PBEsol gives Ga2AlP2Sb [I-4m2] (P = 1.5 GPa) a lowest optical phonon at the zone centre (negative if imaginary) of 64.05 cm⁻¹, a mean lattice thermal conductivity at 300 K of 18.79 W/(m K), a lattice thermal conductivity across the c axis at 300 K of 21.70 W/(m K) and a mean lattice thermal conductivity at 300 K with a single isotope of each element of 19.11 W/(m K).
PBEsol0 gives In2Ga2S2TeSe [Pm] a calculated band gap of 2.6 eV.
r²SCAN+D3(BJ) gives ordered Mg0.5Cd0.5S [P1] (remark: doubtful: it includes the strain energy of another functional's geometry) a formation energy of -1.2 eV per atom.
PBEsol predicts that KNaSnF6 [P312] has an elastic constant C33 of 22.54 GPa, an elastic constant C44 of 11.84 GPa, a Poisson's ratio (Hill average) of 0.295, a longitudinal speed of sound in a polycrystal of 3.389 km/s, a transverse speed of sound in a polycrystal of 1.829 km/s and an elastic Debye temperature of 233.8 K.
HSE06 predicts that Fr2Mn2BrCl5 [Amm2] (under uniaxial strain of +0.8% in the [100] direction) (remark: not the ground state) has a lowest optical phonon at the zone centre (negative if imaginary) of 18.33 cm⁻¹.
PBEsol+SOC predicts that ZrPtPdZn [Imm2] has a density of states within about 0.2 eV of the Fermi level of 0.582 states/eV per atom.
HSE06 predicts that scheelite-type lutetium arsenate (using the LuVO4 cell parameters) has a calculated band gap of 5.8 eV.
r²SCAN gives Ag2AlBS4 [I-4] a density of 4.250 g/cm³, a mean distance to the nearest neighbour of 2.137 Å, a lattice constant a of 5.589 Å, a lattice constant c of 9.549 Å and a mean distance from the Al site to its 4 nearest neighbours of 2.265 Å.
r²SCAN+D3(BJ) gives RbBaSrO6I [R3] (remark: doubtful) a static dielectric constant of 9.
r²SCAN+D3(BJ)-ATM gives BaHfSb2O8 [P-3m1] a mean electron effective mass of 0.44 electron masses.
HSE06 predicts that AgSbS [Pmn2_1] (using the CuSbS cell parameters) has a density of states within about 0.2 eV of the Fermi level of 0.245 states/eV per atom.
SevenNet-l3i5 (machine-learned potential) gives NbVMo [P3m1] a shear modulus (Hill average) of 31.72 GPa, a Young's modulus (Hill average) of 90.55 GPa, an elastic constant C11 of 261.0 GPa, an elastic constant C12 of 202.2 GPa, an elastic constant C13 of 171.8 GPa and an elastic constant C33 of 259.9 GPa. As measured, NbVMo (alloy, Im-3m) has a shear modulus of 61.1 GPa (Hill average of constants from in-situ neutron diffraction) and a Young's modulus of 167.9 GPa (Hill average of constants from in-situ neutron diffraction).
PBEsol gives ordered Be2Zr0.5Ti0.5 [Immm] a formation energy of -0.1 eV per atom.
PBEsol gives CdBe7S5Se3 [P3m1] (biaxially strained by +1.5% in the (0001) plane, cell otherwise fixed) (remark: without LO-TO splitting) a highest zone-center phonon frequency of 622 cm⁻¹.
HSE06 predicts that Zr2Ni2Si [Immm] has a calculated band gap of 0.0 eV.
LDA gives VZr2Se2S4 [C2/m] (remark: doubtful: it includes the strain energy of another functional's geometry) a formation energy of -1.3 eV per atom.
mBEEF gives FrBiBr6 [R-3] ((11-20) biaxial strain, ε = +0.75%) an energy relative to the unstrained cell of 0.014 meV/atom and a mean in-plane stress, positive in tension of 0.112 GPa.
WC predicts that Ca3Zn2Ga [P4/mmm] ((100) biaxial strain, ε = +0.5%) has a volume of 24 Å³ per atom.
rVV10 predicts that La2SeF2Cl2 [R-3m] (under uniaxial strain of -2.4% in the [1-100] direction) has a calculated band gap of 2.4 eV.
r²SCAN predicts that HfZrV2Sn2 [Cmcm] has a volume of 19 Å³ per atom.
HSE06 predicts that BaSr3Sn2S8 [C2] has a formation energy of -1.6 eV per atom.
HISS+SOC gives BaSrPt2Ni2 [Imm2] a volume of 19 Å³ per atom.
rev-vdW-DF2 predicts that AgAu2Cu2 [C2/m] (remark: doubtful: it includes the strain energy of another functional's geometry) has a formation energy of 0.0 eV per atom.
r²SCAN gives Ti4IrAg [P4/mmm] a volume of 16 Å³ per atom.